DFT results

Au1 Cu2 In1 (F-43m, No. 216) | GGA-PBEsol (remark: without LO-TO splitting) | highest-frequency Γ mode without LO–TO splitting: 167 cm⁻¹
InAlO3 (R-3c) | MACE-MPA-0 (machine-learned potential) (remark: without LO-TO splitting) | highest-frequency Γ mode without LO–TO splitting: 667 cm⁻¹
alpha-quartz SiO2 (P3121, No. 152) | Vashishta (force field) (remark: without LO-TO splitting) | highest-frequency Γ mode without LO–TO splitting: 576 cm⁻¹ [expt.: highest zone-centre phonon = 1157 cm⁻¹ (1.5 K, infrared reflectivity fit)]
SnSe2, sheet, +1.2% uniaxial strain in its plane, at right angles to a shortest lattice vector | GGA-PBE (remark: without LO-TO splitting) | highest-frequency Γ mode without LO–TO splitting: 248 cm⁻¹
WO3 (Pm-3m), +1.5% biaxial strain in the (110) plane | GGA-PBE (remark: without LO-TO splitting) | highest-frequency Γ mode without LO–TO splitting: 566 cm⁻¹
BIBO (BiB3O6), uniaxial ε_[001] = -2.4%, ε⊥ = 0 | GGA-PBEsol (remark: without LO-TO splitting) | highest-frequency Γ mode without LO–TO splitting: 1477 cm⁻¹ [expt.: unstrained BiB3O6 (C2): highest zone-centre phonon = 1484 cm⁻¹ (single crystal, 300 K, polarized infrared reflectivity)]
β-tin Si (I41/amd, No. 141), -1% equibiaxial strain in (001) | GGA-PBEsol (remark: without LO-TO splitting) | highest-frequency Γ mode without LO–TO splitting: 361 cm⁻¹ [expt.: unstrained Si (diamond, Fd-3m): highest zone-centre phonon = 520.2 cm⁻¹ (single crystal, 298 K, Raman scattering)]
Co6 Mn1 Pt1 (P4/mmm, No. 123) | SevenNet-0 (machine-learned potential) (remark: without LO-TO splitting) | highest-frequency Γ mode without LO–TO splitting: 209 cm⁻¹